Calculated properties

Formula & Space group & Case & Theory & Result & experiment \\
\hline
CaCuO2 & P4/mmm & at 10 GPa & DFT-PBEsol & intrinsic resistivity at 300 K 4.9 micro-ohm cm & - \\
Nowotny–Juza LiZnAs & - & ε$_{biax}$ = -3% in the (001) plane & DFT-PBEsol & theoretical energy band gap 0.71 eV & unstrained LiZnAs (F-43m): band gap = 1.51 eV (300 K, optical absorption edge) \\